Formula, Symmetry, System, Method, Remark, Result, experimental value
Nb3Mo3C4, #99, -, MACE-MPA-0 (machine-learned potential), -, bulk modulus 324 GPa, -
Pt3SSe5, -, free-standing 2D crystal, HSE06, doubtful, electron affinity (EA) 4.05 eV, -
In2GaAlS6, P-6m2, -, PBEsol+D3(BJ)-ATM, -, lowest Γ-point phonon frequency excluding acoustic modes (imaginary reported as negative) -118.9 cm⁻¹, -
Mo3SnS6Se2, #156, -, PBE+D3(BJ), -, formation energy from the elements -0.68 eV per atom, -
MnTe (manganese monotelluride), #225, (111) in-plane biaxial strain of +1%, PBE, not the ground state, density of states at the Fermi level 0.731 states/eV per atom; ⟨v_F⟩ 5.220 10⁵ m/s; spin polarization near E_F -33.88 %; highest spin moment of any atom 4.028 μB; ⟨σ_∥⟩ (tension positive) 0.854 GPa, "unstrained MnTe (hexagonal NiAs type, P63/mmc): ordered moment = 4.8 μB (for Mn, neutron diffraction)"
simple cubic Bi, Pm-3m, -, SCAN, -, mean density of states in a window of roughly ±0.2 eV centred on E_F 0.507 states/eV per atom; ⟨v_F⟩ 17.88 10⁵ m/s, -
LuVN2F2, #115, -, PBE, -, hole effective mass m_h* harmonically averaged over directions 2.935 mₑ, -
CdCl2 (cadmium dichloride), -, "free-standing 2D crystal, biaxially strained in plane by +1.6%", PBE, -, electron affinity (EA) 4.33 eV, -